Compound, Space group, Functional, Result, observed
Al2S2Se, "I41md, #109", LDA, formation energy -1.05 eV/atom, -
gray tin (tin), -, LAK, volume 38.0 Å³/atom, volume = 34.19 Å³/atom (diffraction)
Ga3BN2P2, "P-4m2, #115", r²SCAN, mean electron effective mass 0.18 m_e, -
TiPt2Se5Te, Cm, r2SCAN+D3(BJ), computed smallest direct gap 0.336 eV, -